First-principles data

- D022 VPt3 in I4/mmm: r2SCAN local spin moment on V 1.37 Bohr magnetons, local spin moment on Pt 0.10 Bohr magnetons; vs expt.: VPt3 (phase not stated): ordered moment = 1 μB (for V, 1.7 K, atomically ordered)
- vacancy-ordered double perovskite cesium hexabromotellurate(IV): PBE formation energy per atom -1.11 eV atom⁻¹
- half-Heusler ZrCoSb: PBE0 theoretical minimum vertical gap between the valence and conduction bands 3.25 eV
- CaZn2N2 in P-3m1: HSE06 lattice parameter along the a axis 3.449 Å, length of lattice vector c 5.981 Å; vs expt.: a = 3.464, c = 6.01 Å (powder X-ray diffraction)
- MnP-type nickel monosilicide in Pnma: BEEF-vdW compression modulus 161 GPa; vs expt.: bulk modulus = 165 GPa (powder, 300 K, synchrotron X-ray diffraction in a diamond anvil cell)
- CaFe4Sb12 skutterudite: PBE average volume per atom 22.9 Å3/atom
- pyrochlore neodymium zirconium oxide: PBE0 lattice parameter along the a axis 10.686 Å; vs expt.: a = 10.651 Å (cubic pyrochlore, 300 K, powder XRD)
- antifluorite Mg2Sn in Fm-3m: vdW-DF-cx theoretical band gap 0.00 eV; vs expt.: band gap = 0.21 eV (antifluorite, 298 K)
- beta-FeB in Pnma: PBE+D3 C33 544 GPa, C44 219 GPa, C66 215 GPa
- orthorhombic Cr3B4 in Immm: r2SCAN local spin moment on Cr 1.49 Bohr magnetons
- hexagonal YbAgGe in P-62m: PBE average volume per atom 21.1 Å3/atom; vs expt.: volume = 19.81 Å³/atom (diffraction)
- hexagonal perovskite Ba5Nb4O15, on the r2SCAN structure: r2SCAN with independent particles and HSE06's gap, at 589 nm index of refraction 2.19, Δn 0.107
- monoclinic sodium trihydrogen selenite in P2_1/c: PBE0 theoretical minimum vertical gap between the valence and conduction bands 6.87 eV; vs expt.: optical gap = 4.95 eV (α, single crystal, 293 K, optical absorption edge)
- NaCl-type thulium(II) telluride, 4f electrons in the valence: PBEsol lattice parameter along the a axis 6.150 Å; vs expt.: a = 6.353 Å
- monoclinic Ba3V4O13 in C2/c: HSE06+D3 theoretical band gap 4.74 eV
- stibiocolumbite (NbSbO4): PBE+D3 average volume per atom 13.6 Å3/atom; vs expt.: volume = 13.47 Å³/atom (diffraction)
- honeycomb lithium iridate: PBEsol formation energy per atom -1.43 eV atom⁻¹
- monoclinic iron thiophosphate in C2/m: PBE0 theoretical minimum vertical gap between the valence and conduction bands 3.45 eV
- monoclinic Li3NiCoMnO6 in C2: r2SCAN+U, harmonic (remark: without LO-TO splitting) highest Γ-point phonon frequency 610 1/cm
- cubic zirconium(IV) oxide in Fm-3m: PBEsol theoretical minimum vertical gap between the valence and conduction bands 3.76 eV; vs expt.: ZrO2 (monoclinic, P21/c): smallest direct gap = 5.3 eV (electron energy loss spectroscopy)
- wolframite-type ferrous tungstate: revPBE+D3 (remark: D3 may have made this false) local spin moment on Fe 3.31 Bohr magnetons; vs expt.: ordered moment = 4.75 μB (for Fe, 30 K, neutron powder diffraction)
- rhombohedral pentasilver orthoperiodate in R-3c: r2SCAN0 theoretical minimum vertical gap between the valence and conduction bands 2.24 eV; vs expt.: band gap = 1.4 eV (optical)
- tetragonal cadmium telluromolybdate in P-42_1m: revPBE (remark: it relaxed far from the starting structure) formation energy per atom -1.39 eV atom⁻¹
- ThOTe in P4/nmm: BLYP (remark: it relaxed far from the starting structure) average volume per atom 42.0 Å3/atom; vs expt.: volume = 21.47 Å³/atom (diffraction)